compound, space group, case, functional, phonon-limited resistivity at 300 K [μΩ cm], experiment
NiSi2, "Fm-3m, #225", at 4 GPa, DFT-PBEsol, 11, NiSi2 (Fm-3m) at ambient pressure: resistivity = 50 μΩ cm (approximate)
B2 RuAl, Pm-3m, -2.25% biaxial strain in the (111) plane, DFT-PBEsol, 6, "unstrained RuAl (Pm-3m): resistivity = 14.3 μΩ cm (polycrystal, 300 K, van der Pauw)"